Simulation summary

Task: estimate the DD-r²SCANH with spin-orbit coupling result for Sr2Ti3O8 in C2/m.
Answer: DD-r2SCANH minimum direct gap minus fundamental gap 0.17 eV

Task: estimate the r²SCAN, Reuss's bound at 300 K result for chalcopyrite CdSnP2.
Answer: r2SCAN Reuss-averaged bulk modulus at 300 K 63.3 GPa

Task: estimate the r²SCAN result for orthorhombic YF3 in Pnma.
Answer: bulk modulus B 123 GPa

Q: What does linear response in r²SCAN give for cubic PaCu2In in Fm-3m?
A: The electron-phonon coupling constant λ is 0.23.

Task: estimate the G0W0 from r²SCAN result for rhombohedral LaYMg6 in R-3m.
Answer: G0W0 electron lifetime at 2 eV 8.7 fs, G0W0 electron inelastic mean free path at 2 eV 1.2 nm, G0W0 electron inelastic mean free path at 5 eV 0.4 nm, τ_h at 2 eV (G₀W₀) 3.9 fs and hole IMFP at 2 eV (G0W0) 2.38 nm

Q: What does r²SCAN give for orthorhombic MnCoB in Fmmm?
A: The ρ is 7.58 g cm⁻³, the E_hull (compound itself excluded from the hull) is 152 meV/atom, the E_coh per atom is 4.94 eV per atom and the DOS at the Fermi level is 0.35 per eV per atom.

Task: estimate the r²SCAN result for cubic ZnSe.
Answer: elastic shear modulus 30 GPa and Young's modulus 78 GPa
Experimentally, it has a shear modulus of 29.1 GPa and a Young's modulus of 70.9 GPa.

Task: estimate the r²SCAN result for calcite-type AlBO3.
Answer: average volume per atom 7.9 Å³/atom
When it is measured, the volume is 7.91 Å³/atom (diffraction).

Task: estimate the r²SCAN+U result for the (0001) surface of CsCu3O2 in P-3m1.
Answer: ionisation energy 2.58 eV

Q: What does AMSET without the carriers' screening of phonons (r²SCAN's bands fitted to HSE06's, with spin-orbit coupling) give for stillwellite-type BaBAsO5?
A: The POP share of the total electron scattering rate at 900 K (pure crystal) is 99 %, the AMSET peak σS² along the most favourable axis divided by σS² along the least favourable axis at equal n-type doping and 900 K is 1.3, the maximum n-type power factor along the best axis at 900 K (AMSET) is 2.0 μW/(cm K²), the σ (AMSET, n_e = 10¹⁹ cm⁻³, T = 900 K) is 6 S/cm and the electron drift mobility μ computed using AMSET at a carrier density of 10¹⁹ cm⁻³ and 900 K is 4 cm2/V·s.

Task: estimate the r²SCAN+rVV10 result for trigonal Tl4As2O7 in P-3m1.
Answer: bulk modulus B 44 GPa

Task: estimate the r²SCAN result for a (010) slab of orthorhombic La3As2Cl in Immm.
Answer: WF 2.41 eV

Q: What does HSE06 give for tetragonal ordered Mg0.5Hg0.25Cd0.25Se in I-42m?
A: The computed minimum direct band gap is 1.98 eV.

Task: estimate the r²SCAN result for a (010) slab of orthorhombic SrZr2O5 in Cmcm.
Answer: E_surf 1.01 J/m^2

Q: What does r²SCAN give for orthorhombic Ba3Pd2Hg3 in Cmcm?
A: The elastic shear modulus is 12 GPa and the Young's modulus is 32 GPa.

Task: estimate the phonons at Γ and the response to a field (r²SCAN+rVV10) result for chalcopyrite MgSiAs2 in I-42d (temperature: 600, carriers: electrons, doping: 19).
Answer: static dielectric constant ε_s (AMSET input) 10.8 and effective polar optical phonon energy ħω_po 44 meV

Task: estimate the Boltzmann equation in r²SCAN+rVV10 result for monoclinic ordered CuGaSe1.5S0.5 in C2.
Answer: fraction of the phonon thermal conductivity carried by interband tunneling at 300 K (r2SCAN BTE) 1.25 %, lattice thermal conductivity anisotropy ratio κ_max/κ_min at 300 K (BTE, r2SCAN) 1.13, lattice thermal conductivity along the least conductive direction at 300 K (BTE, r2SCAN) 7.36 W/(m·K), average phonon broadening relative to mode frequency at 300 K from the BTE with the r2SCAN functional 1.96 % and r2SCAN BTE lattice thermal conductivity at 300 K, averaged over x, y and z 7.83 W/(m·K)

Q: What does an optimally tuned hybrid with spin-orbit coupling give for trigonal SrCu2GeS4 in P3221?
A: The computed energy band gap is 2.66 eV.
When SrCu2GeS4 (trigonal) is measured, the band gap is 2.8 eV.

Task: estimate the r²SCAN result for a (101) slab of orthorhombic MgHf2N3 in Pnma.
Answer: WF 2.20 eV

Q: What does r²SCAN give for trigonal DyAl2Si2 in P-3m1?
A: The bulk modulus B is 85 GPa.

Task: estimate the an independent-particle absorption spectrum (r²SCAN+rVV10, shifted to HSE06's gap) result for In3AlP4 in I-42m.
Answer: theoretical maximum solar cell efficiency for a film 30 nm thick 5.4 %, computed absorption onset offset E_onset − E_g 0.06 eV, optical birefringence at 589 nm 0.024 and real part of the complex refractive index at 589 nm 3.35

Task: estimate the r²SCAN+U result for a (111) slab of orthorhombic LiCaP in Pnma.
Answer: E_surf 0.94 J/m^2

Q: What does HSE06 give for delta-SrSiO3?
A: The κ_L along a at 300 K (HSE06, BTE) is 2.06 W/(m·K), the b-axis lattice thermal conductivity at 300 K (HSE06, phonon BTE) is 2.16 W/(m·K), the HSE06 lattice thermal conductivity κ_lat in the c direction at 300 K from the phonon Boltzmann equation is 1.99 W/(m·K), the phonon mean free path at 50% cumulative lattice thermal conductivity at 300 K (BTE, HSE06) is 29.1 nm, the orientation-averaged phonon thermal conductivity at 300 K excluding phonon-isotope scattering (BTE with the HSE06 hybrid functional) is 2.18 W/(m·K) and the four-phonon scattering rate normalized to the total rate for heat-carrying phonons at 300 K (BTE at the HSE06 level) is 6.9 %.

Q: What does HSEsol give for tetragonal ordered Mg0.5Zn0.5Te in P-4m2?
A: The static ε_r is 8.6.